Within PBEsol, Ti2CdPb [Pmmm] (-1.5% biaxial strain parallel to (001)) is found to have a V/N of 19 Å^3/atom.

Within GFN1-xTB (tight binding), TiSi3C4 [P3m1] is found to have an incompressibility of 189 GPa.

LaNaTa2O7 [I-4m2] was studied in PBEsol, where its theoretical E_g^dir equals 2.444 eV.

Within PBE, MgCdTe2 [Pmn21] is found to have a V/N of 35 Å^3/atom.

Within PBE, Li4SnS3O [Cmc21] is found to have a harmonic mean of the directional hole effective masses of 0.997 m_e.

Within PBE+D3(BJ), WMo3S8 [Imm2] (-2% biaxial strain parallel to (010)) is found to have a V/N of 17 Å^3/atom.

B1 silver chloride (shear strain of +3.38% between the [110] and [001] directions) was studied in GFN1-xTB (tight binding), where its theoretical energy band gap equals 1.8 eV. Experimentally, unstrained AgCl (Fm-3m) has a band gap of 3.2 eV (indirect).

Within rigid-ion Morse (force field), ZrGeO4 (zirconium germanate) [Pmn21] is found to have an incompressibility of 270 GPa. Experiment gives ZrGeO4 (I41/a) a bulk modulus of 238 GPa.

Within PBEsol, BaSrTi2O6 [R3m] (+2% biaxial strain in the (0001) plane) is found to have a harmonic mean of the directional hole effective masses of 1.220 m_e, a strain-induced change in total energy of 9.626 meV atom⁻¹ and a mean biaxial stress (tension positive) of 6.222 GPa.

C54 TiSi2 [Fddd] (at 9 GPa) was studied in SevenNet-l3i5 (machine-learned potential), where its V/N equals 13 Å^3/atom. Experiment gives TiSi2 (Fddd) at ambient pressure a volume of 14.14 Å³/atom (diffraction).

Within r2SCAN, LiBiWO6 [Imma] (fixed LiSbWO6 cell) is found to have a ⟨d_NN⟩ of 1.976 angstrom and a ⟨d_NN⟩ (Bi site, 6-fold coordination) of 2.064 angstrom.

c-boron phosphide (-1.5% uniaxial deformation along [111]) was studied in GW (G₀W₀@PBE), where its theoretical E_g^dir equals 4.149 eV. In the lab, BP (F-43m) shows a smallest direct gap of 4.25 eV (film, photo- and electroreflectance).

Within r2SCAN, HfTi2VO8 [Cmmm] (remark: doubtful) is found to have an electronic density of states near the Fermi level (within about 0.4 eV) of 0.229 states/eV per atom and a degree of spin polarisation around E_F of 99.67 %.

Within PBE+D3(BJ), TaVO5 [P21/m] (shear strain of +2.4% between the [100] and [010] directions) (remark: doubtful: the cell may not be fully relaxed) is found to have a ⟨d_NN⟩ of 1.792 angstrom and a longest O–X distance (X = first-shell neighbor) of 2.112 angstrom.

Within PBE+D3(BJ), In3As2Sb [Imm2] is found to have an E_form of -0.1 eV atom⁻¹.

Within RPBE, InGaN2 [P3m1] is found to have a V/N of 14 Å^3/atom.

Cs4WSO6 [P3] was studied in LDA, where its V/N equals 24 Å^3/atom.

Ni2In-type Fe2Ge was studied in LDA (remark: doubtful: it includes the strain energy of another functional's geometry), where its E_form equals 0.0 eV atom⁻¹.

Within PBEsol, Mg4GeSiO8 [I-4] (remark: doubtful) is found to have a harmonic mean of the directional hole effective masses of 3.489 m_e.

Within r2SCAN, a two-dimensional structure of GaSe (gallium selenide) is found to have a CBM depth below vacuum of 3.6 eV.

MnNiAsBr [P3m1] was studied in revPBE, where its electronic density of states near the Fermi level (within about 0.2 eV) equals 0.486 states/eV per atom, its Fermi velocity averaged over the Fermi surface equals 2.782 10⁵ m/s, its degree of spin polarisation around E_F equals 60.74 % and its maximum site-projected spin moment equals 3.359 μB.

cubic cadmium selenide [F-43m] was studied in TPSS, where its V/N equals 30 Å^3/atom. Experiment gives CdSe (P63mc) a volume of 28.05 Å³/atom (diffraction).

Ge5Si3 [Pm] was studied in PET-MAD-S 1.6 (machine-learned potential), where its V/N equals 22 Å^3/atom.

Within PET-OMAD-S (machine-learned potential), Ag9Au5 [P3m1] is found to have an incompressibility of 131 GPa.